Simulation summary

| crystal | symmetry | case | functional | remark | result | experimental value |
|---|---|---|---|---|---|---|
| CuAu-ordered GaAs0.5Sb0.5 | - | - | vdW-DF-cx | doubtful | elastic constant C44 39.56 GPa; Poisson's ratio (Hill average) 0.262; Vickers hardness (empirical estimate) 4.709 GPa; longitudinal speed of sound in a polycrystal 4.283 km/s; transverse speed of sound in a polycrystal 2.432 km/s; elastic Debye temperature 270.1 K | - |
| InGa3Al2N6 | P-4m2 | -1.5% biaxial strain in the (110) plane | HSE06@PBE | - | computed smallest direct gap 2.542 eV | - |
| AgMo | Pm-3m, No. 221 | - | PBE | - | density of states within about 0.2 eV of the Fermi level 1.410 states/eV per atom; mean Fermi velocity 3.866 10⁵ m/s | - |
| ordered Mg0.5Zn0.5O | R3m, No. 160 | - | PBEsol+D3(BJ) | - | volume 11.6 Å³/atom | - |
| Cr2Mo5 | Fmmm, No. 69 | - | MACE-MPA-0 (machine-learned potential) | - | shear modulus (Hill average) 119.6 GPa; Young's modulus (Hill average) 316.7 GPa | - |
| Cd2S2SeZn | P3m1, No. 156 | - | PBE | - | volume 25.2 Å³/atom | - |
| Ge2HfO8Zr | I-4, No. 82 | -3% biaxial strain in the (001) plane | TPSS | - | computed band gap 4.54 eV | - |
| V3Co20B6 | Fm-3m | - | PBE | - | lattice constant a 10.40 Å | - |
| BrI2In3 | P-6m2, No. 187 | - | PBE | - | hole mass (harmonic mean over directions) 0.252 m_e; shear modulus (Hill average) 4.58 GPa; Young's modulus (Hill average) 12.44 GPa; elastic constant C11 17.04 GPa; elastic constant C12 11.54 GPa | - |
| MgSnO2 | Pm | - | PBE+D3(BJ) | - | computed smallest direct gap 1.959 eV | - |
| Cd2Te3Zn | P3m1, No. 156 | - | PBE | - | volume 34.0 Å³/atom | - |
| GeO4Ti | P-421m, No. 113 | -1.5% biaxial strain in the (001) plane | r²SCAN | - | lattice constant a 4.428 Å; lattice constant c 5.949 Å; density 5.253 g/cm³; mean distance to the nearest neighbour 1.895 Å; shortest distance from Ti to its first shell of neighbours 1.931 Å; longest distance from Ti to its first shell of neighbours 1.962 Å | - |
| Al4FeHgSe8 | F-43m, No. 216 | - | PET-OMat-S (machine-learned potential) | - | energy of formation -0.61 eV/atom | - |
| 2H-BaMnO3 | P63/mmc, No. 194 | - | PET-OMat-S+D3(BJ) (machine-learned potential) | not the ground state | volume 14.1 Å³/atom | volume = 13.54 Å³/atom (diffraction) |
| HfZrC2 | R-3m | -3.6% biaxial strain in the (0001) plane, other dimensions held | PBEsol | - | density of states within about 0.2 eV of the Fermi level 0.143 states/eV per atom; energy relative to the unstrained cell 65.77 meV/atom; mean in-plane stress, positive in tension -25.23 GPa | - |
| BiS3Sb3Te3 | R3m, No. 160 | - | PET-OMat-S+D3(BJ) (machine-learned potential) | - | energy of formation -0.22 eV/atom | - |
| B4Co2FeNi | Amm2, No. 38 | +2.4% uniaxial strain along [001] | r²SCAN | - | density of states within about 0.2 eV of the Fermi level 0.410 states/eV per atom; spin polarisation near the Fermi level 7.93 %; largest spin moment on one atom 1.326 μB; energy relative to the unstrained cell 5.528 meV/atom; uniaxial stress, positive in tension 9.173 GPa | - |
| rhombohedral BaTiO3 | R3m | at 5 GPa | PBE | - | static permittivity 50.4 | BaTiO3 (trigonal perovskite, R3m) at ambient pressure: static permittivity = 500 (173 to 203 K, approximate, below 100 MHz) |
| BaO9Sr2Ta3 | P4/mmm, No. 123 | - | MACE-MPA-0 (machine-learned potential) | - | lowest optical phonon at the zone centre (negative if imaginary) 55.04 cm⁻¹ | - |
| YScO3 | P2/m | -1% biaxial strain in the (001) plane | PBE | - | hole mass (harmonic mean over directions) 0.907 m_e; energy relative to the unstrained cell 1.083 meV/atom; mean in-plane stress, positive in tension -1.212 GPa | - |
| Al2NbO8Ta | Cm, No. 8 | -3% uniaxial strain along [010] | PBEsol | - | lattice constant a 12.32 Å; lattice constant b 3.664 Å; lattice constant c 6.504 Å; density 5.426 g/cm³; mean distance to the nearest neighbour 1.853 Å; shortest distance from Ta to its first shell of neighbours 1.815 Å | - |
| Ca2GeN4Ti | I-4, No. 82 | -3% biaxial strain in the (001) plane | mBJ | doubtful: the gap is so narrow that the bands may be inverted | hole mass (harmonic mean over directions) 1.849 m_e | - |
| NbS2 | - | two-dimensional crystal | r²SCAN | - | work function 5.43 eV | - |
| glaserite K3NaO8S2 | - | +2.4% biaxial strain in the (10-10) plane | PBE0@PBE | - | computed band gap 7.96 eV | - |